Calculations on IrAl (space group #221) (on the lattice of FeAl) with HSEsol yield a computed band gap of 0.00 eV.
With GLLB-SC, we obtain for SnGeO4 (space group #113) a computed band gap of 2.46 eV.
Calculations on InScAl2O6 (space group #121) (on the lattice of YScAl2O6) with HSE06 yield a computed band gap of 3.04 eV.
Calculations on ScGaN2 (space group P4/mmm) (+0.8% uniaxial strain along [110]) with PBE yield a computed band gap of 0.00 eV.
Calculations on InGa2AlSb4 (space group #25) (-1% uniaxial strain along [100]) with r2SCAN yield a computed band gap of 0.54 eV.
Calculations on a two-dimensional (2D) nanosheet of PtSe2 with HSE03 yield a computed band gap of 1.83 eV.
With PBEsol, we obtain for ScAlN2 (space group #122) a computed band gap of 2.62 eV.
Calculations on Cu4CdZnSn2S8 (space group #111) (+0.5% biaxial strain in the (001) plane) with HSE06 yield a computed band gap of 1.10 eV.
Calculations on MgBe2N2 (space group #164) with GW (G₀W₀@LDA) yield a computed band gap of 5.92 eV.
With LDA, we obtain for a sheet of MoSSe a computed band gap of 0.00 eV.
With r2SCAN, we obtain for H2HfTeO6 (space group #148) a computed band gap of 3.61 eV.
Calculations on Sc2PbSnO6 (space group #146) with r2SCAN yield a computed band gap of 2.73 eV.
Calculations on NbTi3O8 (space group #25) with LDA yield a computed band gap of 0.00 eV.
Calculations on alpha-Na2IrO3 with rSCAN yield a computed band gap of 0.00 eV. In experiments on it, the band gap is 0.34 eV (monoclinic layered honeycomb, single crystal, 130 K, angle-integrated photoemission with in-situ potassium deposition).
Calculations on PtSi (space group #198) with PBEsol yield a computed band gap of 0.00 eV. Experiment gives PtSi (B31, Pnma) a band gap of 0 eV (a metal, no gap).
Calculations on InGa2Al3N6 (space group #8) (at 8 GPa) with HSE06@PBE yield a computed band gap of 3.40 eV.